Simulation summary

crystal  space group  system  theory  remark  result  experiment
delafossite CuAlO2  R-3m  temperature: 300  r2SCAN+U  -  four-phonon scattering fraction for heat-carrying modes at 300 K from the Boltzmann transport equation with r2SCAN+U 9.3 %; r2SCAN+U BTE phonon MFP at 50% thermal conductivity accumulation at 300 K 80.1 nm  -
rhombohedral MgCN₂  R3̄m  -  HSE  -  net spin moment 0.00 Bohr magnetons per atom  -
triclinic PbBi₆O₁₂  P1̄  -  r²SCAN  -  lattice contribution to the thermal conductivity along a at 300 K (Boltzmann transport, r2SCAN functional) 1.02 W/(m·K); r2SCAN lattice thermal conductivity κL in the b direction at 300 K from the phonon Boltzmann equation 1.14 W/(m·K); c-axis lattice thermal conductivity at 300 K from the Boltzmann transport equation with r2SCAN 0.96 W/(m·K); MFP below which phonons contribute 50% of κ_lat at 300 K (r²SCAN, BTE) 11.9 nm; isotropic average of the lattice thermal conductivity tensor at 300 K without isotopic disorder (phonon Boltzmann equation, r2SCAN meta-GGA) 1.05 W/(m·K); proportion of heat-carrying phonon scattering due to four-phonon interactions in an r2SCAN BTE calculation at 300 K 10.7 %  -
rhombohedral Zr₂BS  R3̄m  spin-orbit: if heavy  linear response in r2SCAN  -  electron-phonon coupling constant λ 0.36  -
rhombohedral NaMo₃N₄  R3m  -  GGA-PBEsol  -  crystallographic density Dx 7.40 g/cm³; E_hull (compound itself excluded from the hull) -30 meV/atom; density of states at the Fermi level 0.36 per eV per atom  -
tetragonal PaNi₂Ge₂  I4/mmm  -  GGA-PBEsol  -  volume 15.5 Å³ per atom  -
cubic Li₄CuAl₄Si₃  P4̄3m  -  r²SCAN  -  second-largest principal plasma energy ħω_p as a fraction of the largest 1; solar absorptance αs (flat surface) 49 %; visible light transmission (VLT) at 10 nm film thickness 62 %; plasmonic quality factor −ε1/ε2 at 633 nm 0.35; reflectance R at λ = 633 nm 43 %; polarised reflectance contrast ΔR at 633 nm 0 points  -
Ba2CdSe3  Pnma  -  HSE  -  calculated smallest direct band-gap energy Eg,dir 2.59 eV  -
orthorhombic CaSiN₂  Pna2₁  (210) surface plane  r²SCAN  may be polar  E_surf 1.60 J m⁻²  -
orthorhombic Sc₆O₅N  Pmmm  (102) surface plane  r²SCAN  -  E_surf 1.31 J m⁻²  -
AgBiO2  Aem2  -  HSE06 with spin-orbit coupling  -  direct–fundamental bandgap difference ΔEg in HSE06 with SOC 0.06 eV  -
PaS  Fm-3m  -  r²SCAN  -  shear elastic modulus 34 GPa; Young's modulus 95 GPa  -
orthorhombic AsSe  Cmcm  -  rev-vdW-DF2  -  enthalpy of formation 0.08 eV atom⁻¹  As4Se4 (monoclinic, P21/c): formation enthalpy -154 kJ/mol (298.15 K)
trigonal ordered Hf₀.₂₅Zr₀.₇₅N  P3̄m1  -  r²SCAN  -  shear elastic modulus 182 GPa; Young's modulus 442 GPa  -
trigonal Hf₂CI₂  P3̄m1  -  r2SCAN+D4  -  calculated band-gap energy 0.00 eV  -
MgSb2O4  P42/mbc  temperature: 900, bands: hse06, carriers: holes, doping: 19  strained cells' levels (r2SCAN, without spin-orbit coupling)  -  deformation potential constant for holes 1.1 eV  -
rhombohedral Rb₁₆HgZn₄P₈  R3̄m  temperature: 300  Boltzmann equation in r2SCAN  -  average lattice thermal conductivity at 300 K (r2SCAN) 0.36 W/(m·K); worst-direction phonon thermal conductivity kph at 300 K (Boltzmann transport, r2SCAN) 0.35 W/(m·K); max/min LTC anisotropy at 300 K (DFT-r2SCAN + BTE) 1.05; r2SCAN BTE mode-averaged phonon linewidth normalized by frequency at 300 K 6.74 %; relative coherence contribution to the lattice thermal conductivity at 300 K (BTE, r2SCAN) 49.73 %  -
triclinic AgGaSi₂AsP₃  P1  -  HSE  -  calculated band-gap energy 1.53 eV  -
orthorhombic Hf₂Ti₃GeO₁₂  Cmm2  -  Boltzmann equation in r2SCAN  -  relative coherence contribution to the lattice thermal conductivity at 300 K (BTE, r2SCAN) 26.00 %; max/min LTC anisotropy at 300 K (DFT-r2SCAN + BTE) 1.24; worst-direction phonon thermal conductivity kph at 300 K (Boltzmann transport, r2SCAN) 3.07 W/(m·K); r2SCAN average phonon linewidth-to-frequency ratio at 300 K 5.2 %; average lattice thermal conductivity at 300 K (r2SCAN) 3.34 W/(m·K)  -
tetragonal La₂MoO₆  I4₁/acd  -  HSE  -  volume 15.0 Å³ per atom  La2MoO6 (I-42m): volume 14.85 Å³/atom (diffraction)
Ir2Si3S3  R-3  temperature: 900, bands: hse06, carriers: holes, doping: 19  AMSET without the carriers' screening of phonons (r2SCAN's bands fitted to HSE06's, with spin-orbit coupling)  -  p-type Seebeck coefficient S (10¹⁹ cm⁻³, 900 K, AMSET) 305 μV/K; maximum p-type power factor at 900 K from AMSET 11.7 μW/(cm K²); maximum p-type power factor along the best axis at 900 K from AMSET 12.9 μW/(cm K²); ratio of the maximum p-type power factor along the best axis to the worst-axis power factor at the same carrier concentration (AMSET, 900 K) 1.2; maximum p-type thermoelectric figure of merit at 900 K (assumed κL) 0.68  -
monoclinic Cu₂Se  P2₁/c  -  r2SCAN+rVV10  -  bulk modulus B0 50 GPa  -
cubic HfMoTc₂  Fm3̄m  -  phonons alone in r2SCAN, at 300 K  -  electron mean free path λ at 300 K (r2SCAN) 19.9 nm  -
raspite (PbWO₄)  -  -  r²SCAN  -  volume 15.2 Å³ per atom  volume 14.89 Å³/atom (diffraction)